rhombohedral AgCNS (R3m, rhombohedral)
functional: DFT-PBEsol
remark: without LO-TO splitting
highest zone-center phonon: 2164 cm⁻¹
lab value: AgCNS (C2/c): highest zone-centre phonon = 2150 cm⁻¹ (powder, Raman)

orthorhombic magnesium tantalate (Imm2, orthorhombic)
functional: DFT-r2SCAN
remark: without LO-TO splitting
highest zone-center phonon: 939 cm⁻¹

orthorhombic Cd3STe3Zn (Pmm2, orthorhombic), +1% uniaxial strain along [001]
functional: PET-OMat-S (machine-learned potential)
remark: without LO-TO splitting
highest zone-center phonon: 239 cm⁻¹

orthorhombic Al5Ru3 (Cmm2, orthorhombic)
functional: DFT-PBEsol
remark: doubtful: it relaxed to a cell whose proportions differ from the given one's by over 8%; without LO-TO splitting
highest zone-center phonon: 402 cm⁻¹

tetragonal GeIn2Te (I-42d, tetragonal), -0.8% biaxial strain in the (001) plane
functional: SG4
remark: without LO-TO splitting
highest zone-center phonon: 243 cm⁻¹

hexagonal As2Nb5P3 (P-6m2, hexagonal)
functional: DFT-PBEsol
remark: without LO-TO splitting
highest zone-center phonon: 390 cm⁻¹

tetragonal GaRh2V (P4/mmm, tetragonal)
functional: DFT-PBEsol
remark: without LO-TO splitting
highest zone-center phonon: 298 cm⁻¹

half-Heusler BiCoZr, -2% uniaxial strain along [110]
functional: DFT-PBEsol
remark: without LO-TO splitting
highest zone-center phonon: 232 cm⁻¹